Task: estimate the B3LYP-D4/C-PCM result for the second intermediate in the aqueous cleavage of the Si-N bond of SiF3-NH2 (a cluster model of silicon nitride) by water (3 further explicit waters, in pure water, associative path; at this point: adduct).
Answer: internuclear distance of the scissile Si–N bond to the leaving group 1.734 Å, new-bond length d(Si–O) 1.696 Å and ∠(new ligand–central atom–leaving group) 121 degrees

Q: What does r2SCAN meta-GGA give for Cd(Si) in sinoite (Si2ON2) (remark: this charge state isn't settled)?
A: The nearest-neighbor Cd-O distance (charge state -2) is 2.06 Å, the Cd off-site displacement, q = -2 is 0.30 Å, the nearest-neighbor Cd-N distance (charge state -4) is 2.19 Å and the Cd off-site displacement, q = -4 is 0.83 Å.

Q: What does r2SCAN+rVV10//rev-vdW-DF2 give for SiCl3 adsorbed on Co/Si-terminated CoSi(100) (remark: the same calculation in rev-vdW-DF2 missed its lab check; the slab's lower magnetic state isn't used)?
A: The formation energy referenced to gas-phase HCl, SiH4 and H2 is -4.00 eV.

Task: estimate the scalar-relativistic r2SCAN result for a free pair of neutral magnesium and arsenic atoms (energies in the center-of-mass system, collision at zero impact parameter, lowest state found) (remark: not checked against measurements).
Answer: internuclear separation at closest approach for E = 1000 eV 0.4616 Å and internuclear separation at closest approach for E = 3000 eV 0.3053 Å

Task: estimate the RPBE on rescaled PBEsol geometries result for the type-B ledge (close-packed, with a triangular microfacet as its riser) on the (111)-oriented surface of Rh in Fm-3m (no reconstruction, monolayer-high, from the (553) vicinal surface with 10.0 Å wide terraces) (remark: the same calculation in r2SCAN+rVV10 missed its lab check).
Answer: energy to form one repeat length of step edge 404 meV and step energy per unit length 148.5 meV/Å

Measurements on Co3ZrB2 (P6/mmm) find a = 4.863, c = 3.043 Å (diffraction).
Task: estimate the r2SCAN meta-GGA result for Co3ZrB2 in P6/mmm (remark: the lattice has imaginary phonons at 295 K in one or more functionals).
Answer: unit-cell parameter a 4.828 Å and unit-cell edge length c 3.014 Å

Q: What does HSE06 hybrid DFT give for Va(Si) in Si (charge +1, spin 1/2, about D2d symmetry, nucleus: Si with 4 Si at 2.35 to 2.41 Å, 3.95 Å from the atom with the most spin, mean of 4 alike) (remark: the ground state is unsure; may not be the lowest state of this charge; not fully relaxed; not the lowest state that a search found)?
A: The spin density integrated over the atom's Voronoi cell is 0.004 electrons and the local p-channel spin population (PAW-sphere projection) is 0.002 electrons.

Q: What does ωB97X-D3(BJ) give for the gas-phase ligand exchange Zn(CH3)2 + AlCl3 → Zn(CH3)Cl + Al(CH3)Cl2?
A: The bond length r(Zn–C) (reactant 1, reacting bond) is 1.94 Å, the MBO(Zn–C) for the reacting bond in the first reactant is 1.01, the Hirshfeld atomic charge on zinc in reactant 1 is 0.48 e, the r(Al-Cl) for the reacting bond of reactant 2 is 2.07 Å, the Al-Cl Mayer BO (reacting bond, reactant 2) is 1.27 and the Hirshfeld (stockholder) charge of aluminum in the second reactant is 0.54 e.